Computed values

(11-20) AlGaPSb surface (No. 160), slab thickness = 8.2 Å; DFT (PBEsol); calculated smallest direct gap: 0.756 eV
Li4SO3 (No. 156); DFT (PBEsol) (remark: doubtful: the cell and its end members may not have kept one structure); mixing energy relative to LiO and LiS in the P63/mmc structure: 84.31 meV/atom
body-centered cubic Nb, N(i)^{0}, 32-atom supercell; DFT (PBE); maximum host-atom displacement: 0.393 Å
HfTaSe4 (C2/m), sheet, 1 layer; r²SCAN+SOC; workfunction: 4.83 eV
Cd2P3I (No. 15); DFT (PBE); highest Γ-point phonon frequency of the simulation cell: 445.8 cm-1
(001) AlNb4Te8 surface (No. 216), slab thickness = 5.6 Å; SevenNet-0 (machine-learned potential); surface energy: 0.12 J/m²
(110) Ti2CN surface (No. 123), slab thickness = 8.5 Å; DFT (PBEsol); surface energy: 1.62 J/m²
(11-20) Sc2CS surface (No. 156), slab thickness = 5.7 Å; DFT (PBEsol); calculated smallest direct gap: 1.125 eV
Ni2LuB2C (No. 139), S(B), substituted fraction x = 1/10; DFT (PBE); electronic density of states near the Fermi level (within about 0.4 eV): 0.408 states/eV per atom
(100) ordered Mg0.5Zn0.5F2 surface (No. 65), slab thickness = 12.9 Å; HSE06@PBE; CBM depth below vacuum: 3.80 eV
(110) CoFeNbSi surface (No. 216), slab thickness = 6.2 Å; DFT (PBEsol); workfunction: 4.39 eV
WGeSi (Fmm2), (010) surface, 14.0 Å film; DFT (PBE); electronic density of states near the Fermi level (within about 0.2 eV): 0.570 states/eV per atom
SnK2O3 (No. 62), Va(O)^{0} (next to 1 Sn), pure-element reservoirs, 24-atom supercell; DFT-LDA; energy of formation: 3.03 eV
(110) rocksalt NaI surface, slab thickness = 4.5 Å; hybrid DFT (HSE06); CBM depth below vacuum: 2.08 eV [measured: NaI (Fm-3m): electron affinity 1.5 eV]
ferroelectric TaLiO3; DFT (PBE); calculated bandgap energy: 3.82 eV [measured: band gap 4.7 eV]
Si2Ge2H, sheet, Br substitution at the outermost H sites; HSE06@PBE; IP: 5.71 eV
GeSi2C2Sn (No. 156), B(C) (next to 4 Si), substituted fraction x = 1/8; PET-OMat-S (machine-learned potential); energy of substitution: -0.67 eV
Mo2SeS2Te, sheet; DFT (PBEsol) (remark: doubtful); CBM depth below vacuum: 3.71 eV
PtTe (R-3m), (11-20) surface, 7.9 Å film; AM05; workfunction: 4.91 eV
Ti2SrBaO6 (No. 225); HSE06+D3(BJ); calculated bandgap energy: 3.32 eV [measured: Ti2SrBaO6 (alloy, Pm-3m): band gap 3.46 eV (film, optical absorption edge)]
Sn4SeS7 (R3m); DFT (r2SCAN) (remark: doubtful: it includes the strain energy of another functional's geometry); heat of formation: -0.50 eV per atom
Zn15P2S13 (No. 8), middle dopant–dopant configuration; DFT (PBE); lattice constant a: 6.663 Å; lattice constant b: 11.54 Å; c: 15.92 Å; closest separation of the P atom pair: 6.312 Å
Ga4Sc3AlO12 (P1); r²SCAN+rVV10; me*: 0.38 m_0
Au2Rb3Cs3Ge8 (No. 25); DFT (r2SCAN); calculated bandgap energy: 0.92 eV